Computed values

Task: estimate the BLYP result for Cr4Zn2CS (P-3m1) (remark: not the ground state).
Answer: density of states N(E) averaged over approximately EF ± 0.2 eV 0.931 states/eV per atom, electron spin polarization in an energy window around EF 15.35 % and largest single-site spin moment (m_max) 0.766 μB

Task: estimate the PBEsol+DMFT result for MoTe2 (P63mc) (on the lattice of ZrTe2).
Answer: largest persistent d-electron local moment in the paramagnet 1.504 μB, largest instantaneous d-shell magnetic moment 2.337 μB and QP mass enhancement 2.752

Q: What does TPSS give for InN4ScY2 (I-4m2)?
A: The calculated Eg^dir is 0.845 eV.

Q: What does WC give for CuCoAl2 (P4/mmm)?
A: The density of states N(E) averaged over approximately EF ± 0.2 eV is 0.527 states/eV per atom and the average electron speed at the Fermi level is 4.689 10⁵ m/s.

Q: What does DFT-HSE06 give for Ag4Ba2InSn3 (P-4m2)?
A: The B0 is 49 GPa.

Q: What does DFT-PBEsol give for ScTiFe2C (P4/mmm) (on the lattice of ScMnFe2C)?
A: The average distance from each atom to its closest neighbor is 2.069 Å and the average nearest-neighbor distance at the 2-coordinate Ti site is 1.909 Å.

Q: What does MACE-MPA-0 (machine-learned potential) give for Ni7Rh3 (C2/m) (remark: without LO-TO splitting)?
A: The ω_max(Γ) is 231 cm-1.

Q: What does DFT-PBEsol give for CoPtSi (P4/nmm) (-0.75% uniaxial strain along [001])?
A: The volume is 12.4 Å³/atom.

Q: What does rVV10 give for chlorotrifluoromethane (CClF3) (Cmc21) (pressurized to 3 GPa)?
A: The calculated Eg^dir is 6.289 eV.

Task: estimate the PBEsol0 result for Li2AgF3 (P-3m1).
Answer: calculated band gap 4.65 eV

Q: What does DFT (LDA) give for S3Se5Sn2W2 (P3m1) (remark: doubtful: it includes the strain energy of another functional's geometry)?
A: The heat of formation is -0.33 eV atom⁻¹.

Q: What does DFT-PBEsol give for Ni4V2Ge5 (Ibam) (+1% uniaxial strain along [100])?
A: The volume is 13.5 Å³/atom.

Measurements on BN (3-layer polytype, R3m) at ambient pressure find an optical gap of 5.95 eV (8 K, micro-photoluminescence).
Q: What does rVV10 give for r-boron nitride (pressurized to 1.5 GPa)?
A: The calculated band gap is 4.01 eV.

Task: estimate the DFT-PBEsol result for Y3Cu4Ge4 (Immm) (-1.5% uniaxial strain along [001]).
Answer: ΔE vs. the undeformed cell 2.500 meV atom⁻¹ and axial stress under uniaxial loading (tensile positive) -3.199 GPa

Q: What does DFT (LDA) give for Ge4Se2SnTe3 (R3m) (remark: doubtful: it includes the strain energy of another functional's geometry)?
A: The heat of formation is -0.17 eV atom⁻¹.

Measurements on PbSe (Fm-3m) find a refractive index of 4.74 (at 10420 nm).
Task: estimate the SCAN result for PbSe (I4/mmm).
Answer: optical absorption threshold at 10 per micron 1.582 eV, 589 nm reflectivity 47.67 %, 589 nm refractive index 5.098, Im(ñ) at 589 nm 1.337, 193 nm refractive index 0.896 and Im(ñ) at 193 nm 1.179